HSEsol run on WMoO6 [Pm], two-dimensional crystal, 1L nanosheet finished: calculated E_gap = 2.4 eV
r2SCAN meta-GGA run on KHTeOF4 [P21], neutral F vacancy (site 3 of 4), 32-atom cell (remark: doubtful: two programs disagree under PBEsol) finished: maximum spin magnetic moment on a single atom = 0.162 μ_B
DFT-LDA run on Y2ZnIn, (110) film, about 8 Å thick finished: electron work function = 3.9 eV
DFT (PBEsol) run on double perovskite MgLa2GeO6, magnesium-site iridium, site fraction 1/4 (remark: doubtful: it includes the strain energy of another functional's geometry) finished: substitutional energy = 7.4 eV
DFT (PBEsol) run on Na2CdSiSe4 [I-4], (100) surface, 6.7 Å film finished: γ_surf = 0.3 J m⁻²
DFT (PBEsol) run on Ba2CuP2O8, slab cut parallel to the (001) plane, with a thickness of about 13 Å (remark: not the ground state) finished: conduction band minimum below the vacuum level = 4.5 eV
r2SCAN meta-GGA run on NiPt3Cu12 [Im-3m] finished: atomic volume = 12 Å³/atom
r2SCAN+SOC run on Y5CS5 [C2/m] finished: ΔH_f = -2.1 eV/atom
DFT-LDA run on Sc2In3AlN6 [P31m] (remark: doubtful: it includes the strain energy of another functional's geometry) finished: ΔH_f = -1.0 eV/atom
HSE06 hybrid DFT run on LaNi6Si4 [P-6m2], neutral hydrogen interstitial, 33-atom cell, chemical potentials of the pure elements (remark: doubtful: it includes the strain energy of another functional's geometry) finished: formation energy = 0.5 eV
HSE12s run on Mg4Ag5Zn, slab cut parallel to the (110) plane, ~9 Å thick, outermost Mg replaced by Al finished: electron work function = 4.5 eV
r2SCAN meta-GGA run on body-centered tetragonal Ga finished: atomic volume = 18 Å³/atom; vs experiment: Ga (Cmcm): volume 18.68 Å³/atom (257 K, diffraction)